DFT results

| Formula | Symmetry | System | Method | Remark | Result | measured |
|---|---|---|---|---|---|---|
| Pr2NiTiO6 | Fm-3m | - | PET-OMat-S (machine-learned potential) | - | Hill-averaged shear modulus GH 83.42 GPa; Young's modulus (Voigt–Reuss–Hill average) 215.4 GPa; c11 309.9 GPa; c12 102.9 GPa; c44 72.20 GPa | - |
| W2TiVO8 | Cm | - | GGA-PBEsol | doubtful: it relaxed to a cell whose proportions differ from the given one's by over 8% | near-Fermi-level density of states (DOS, window half-width ≈ 0.4 eV) 0.257 states/eV per atom | - |
| Ga2AlP3 | I-4m2 | biaxial ε∥ = -0.8%, (001) plane | r2SCAN meta-GGA | - | atomic volume 20.4 Å³ per atom | - |
| Cd3Mn2Te5 | R-3m | spin-unpolarized | r2SCAN meta-GGA | - | near-Fermi-level density of states (DOS, window half-width ≈ 0.4 eV) 0.574 states/eV per atom | - |
| GeSiO4 | P321 | - | r2SCAN meta-GGA | - | atomic volume 16.7 Å³ per atom | - |
| titanium orthosilicate | F-43m | - | DFT-LDA | - | effective mass of electrons 3.48 m₀ | - |
| NbW3S4Se4 | P3m1 | - | GFN1-xTB (tight binding) | - | near-Fermi-level density of states (DOS, window half-width ≈ 0.4 eV) 0.285 states/eV per atom; Hill-averaged shear modulus GH 29.56 GPa; Young's modulus (Voigt–Reuss–Hill average) 75.68 GPa; c11 172.0 GPa; c12 30.46 GPa; c13 13.25 GPa | - |
| Sc3Co13B2 | P6/mmm | - | GGA-PBE | - | net spin moment 0.79 μ_B/atom | - |
| Y2Sc4InN7 | I4mm | +0.75% [100]/[001] shear strain | MACE-MPA-0+D3(BJ) (machine-learned potential) | - | energy relative to the unstrained structure 0.305 meV atom⁻¹; τ_shear 1.047 GPa | - |
| Mo2SiGe3 | Pm | at 5 GPa | PW91 | - | calculated bandgap 0.00 eV | - |
| Sn3SiO8 | R-3 | +2% uniaxial strain along [11-20] | GGA-PBE | - | calculated bandgap 0.87 eV | - |
| FeCoB2 | Pmc21 | - | GGA-PBE | - | unit-cell parameter a 3.009 Å; b lattice parameter 3.954 Å; unit cell dimension c 5.315 Å; density 7.164 g/cm3; average distance from each atom to its closest neighbor 1.962 Å | - |
| Bi2Se | P-3m1 | +1% (0001) biaxial strain, out-of-plane dimension fixed | r²SCAN+D3(BJ) | - | near-Fermi-level density of states (DOS, window half-width ≈ 0.4 eV) 0.509 states/eV per atom; avg. in-plane stress (+ = tension) 0.929 GPa | - |
| MoVSTe3 | P3m1 | - | DFT-LDA | - | near-Fermi-level density of states (DOS, window half-width ≈ 0.2 eV) 0.584 states/eV per atom; degree of spin polarisation around EF -35.11 %; maximum local spin moment 0.569 Bohr magnetons | - |
| Co2Ni2PtSi3 | Pm | - | GGA-PBE | - | average distance from the Pt site to its 8 nearest neighbors 2.554 Å | - |
| La2S2Te | P-3m1 | - | r2SCAN meta-GGA | - | calculated Eg (direct) 2.516 eV | - |
| La2CoHfO6 | Fm-3m | keeping the La2CoTiO6 lattice | r2SCAN meta-GGA | - | near-Fermi-level density of states (DOS, window half-width ≈ 0.2 eV) 0.271 states/eV per atom; degree of spin polarisation around EF 90.36 %; maximum local spin moment 0.966 Bohr magnetons | - |
| chalcopyrite magnesium silicon diphosphide | I-42d | - | revTPSS | doubtful: it includes the strain energy of another functional's geometry | ΔE relative to Pna21 -2.71 meV atom⁻¹ | - |
| Cu2ZnSnS4 | I-4 | +0.8% biaxial strain in the (001) plane | GGA-PBEsol | doubtful: the gap is so narrow that the bands may be crossed or inverted | calculated Eg (direct) 0.089 eV | - |
| Mo4SSe7 | Cm | +1.6% uniaxial deformation along [010], cell otherwise fixed | DFT-LDA | doubtful | effective mass of electrons 0.55 m₀ | - |
| Al2PAs | R3m | - | mBJ | - | effective mass of electrons 0.37 m₀ | - |
| Ni7Au | Fm-3m | - | EAM (force field) | without LO-TO splitting | maximum zone-center phonon frequency (no LO-TO splitting) 290 cm-1 | - |
| Y2Zn17 | R-3m | - | GGA-PBE | - | atomic volume 16.1 Å³ per atom | volume = 16.07 Å³/atom (diffraction) |
| AsSbSe2Te | R3m | - | DFT-LDA | doubtful: the gap is so narrow that the bands may be inverted | directionally averaged hole effective mass (harmonic mean) 0.129 m₀ | - |